* NaGeP (#160): GGA-PBEsol static dielectric constant 14.5
* tetragonal LaVO₄ (#141): r²SCAN static dielectric constant 12.0
* BeZn₃S₄ (#215), -0.8% axial strain in the [001] direction: LDA static dielectric constant 8.5
* orthorhombic LaInO₃ (#62): GGA-PBEsol static dielectric constant 26.3 [measured: static permittivity 23.7 (orthorhombic perovskite, single crystal)]
* LaAlO3 (Imma), on the lattice of YAlO3: GGA-PBEsol static dielectric constant 21.7 [measured: unstrained LaAlO3 (phase not stated): static permittivity 23 (298 K, approximate)]
* AgSnGaF6 (P3), +3% biaxial strain in the (0001) plane, other dimensions held: r²SCAN static dielectric constant 28.2
* Ba₃Hf₂PbO₉ (#164): GGA-PBEsol static dielectric constant 45.3
* Pt4Sn3SiS4 (P1): r²SCAN (remark: doubtful) static dielectric constant 22.3
* Ba₃Sc₂O₆ (#139): GGA-PBEsol static dielectric constant 20.2
* CdSiP₂ (#122): GGA-PBEsol (remark: doubtful) static dielectric constant 13.4
* CsRbNa2ZrTiO6 (Amm2): r²SCAN static dielectric constant 9.7
* BaScGeF (#129), under biaxial strain of -1% in the (110) plane: r²SCAN (remark: doubtful) static dielectric constant 17.8
* LiAgPb₂I₆ (#146), at 2 GPa: GGA-PBEsol static dielectric constant 15.8
* RbCsSc2Te4 (P-6m2): GGA-PBEsol (remark: doubtful) static dielectric constant 16.1
* Cd2In3AlO8 (R-3m): GGA-PBEsol (remark: doubtful) static dielectric constant 11.3
* RbSc₂F₇ (#65): GGA-PBEsol static dielectric constant 9.4